According to PBEsol, Bi substituting for Te (next to 1 Cd and 3 Zn) in MgCdZn2Te4 (R3m) (1 in 16) (remark: doubtful: the moment doesn't fit the electron count, so bands are partly filled on this k-mesh) has a theoretical widest gap near the Fermi level of 0.617 eV and a theoretical gap between filled and empty levels of 0.000 eV.

At the HSE06 level, CaLa2Te3 (P-3m1) shows a density of states within about 0.2 eV of the Fermi level of 0.339 states/eV per atom.

According to r²SCAN, a neutral Zn vacancy in YZnRhGe2 (I-4m2) (25-atom cell) has a mean outward shift of the defect site's first shell of neighbours of -0.377 Å and a largest shift of a host atom of 0.377 Å.

According to r2SCAN+SOC, the (100) surface of Ag4ZnIn2 (C2/m) (11.9 Å film) (remark: doubtful: it includes the strain energy of another functional's geometry) has a surface energy of 0.78 J/m2.

At the PBEsol level, TiFe2In (P4/mmm) shows a net magnetic moment of 0.19 μB/atom.

According to PBEsol, a neutral O interstitial defect in HfRh6Ga (P4/mmm) (32-atom host supercell) has a density of states within about 0.4 eV of the Fermi level of 0.789 states/eV per atom.

At the PBEsol level, Mg2PdAl (P63/mmc) shows a bulk modulus of 81 GPa.

According to LDA, a neutral H interstitial defect in Sr2AgBi (Fm-3m) (32-site supercell, all Δμ = 0 relative to the elemental phases) (remark: doubtful: it includes the strain energy of another functional's geometry) has a formation energy of 0.09 eV.

According to SevenNet-0 (machine-learned potential), Pb3SSeTe (C2/m) has a volume of 30.8 Å³/atom.

According to r²SCAN, a neutral vacant La site in LaPt2Zn2 (P4/mmm) (30-atom host supercell) has a density of states within about 0.4 eV of the Fermi level of 0.424 states/eV per atom.

According to HSE06, Sb-site Ge in silver antimony ditelluride (I41/amd) (1 in every 8 substituted) has a theoretical gap between filled and empty levels of 0.000 eV.

At the LDA level, RbNaIrF6 (P312) shows a largest spin moment on one atom of 0.668 μB.

At the HSE06 level, Ge2Si (C2221) shows a theoretical widest gap near the Fermi level of 1.294 eV and a theoretical gap between filled and empty levels of 1.294 eV.

According to r²SCAN, C-site O in YCoC (P42/mmc) (1 in every 8 substituted) has a density of states within about 0.4 eV of the Fermi level of 0.436 states/eV per atom, a spin polarisation near the Fermi level of -25.08 % and a largest spin moment on one atom of 1.505 μB.

In the lab, KN3 (I4/mcm) shows a volume of 16.62 Å³/atom (diffraction). According to PBEsol, tetragonal potassium azide (I4/mcm) has a volume of 16.2 Å³/atom.

According to WC, BaPt2InSn (P21/m) has a theoretical band gap of 0.00 eV.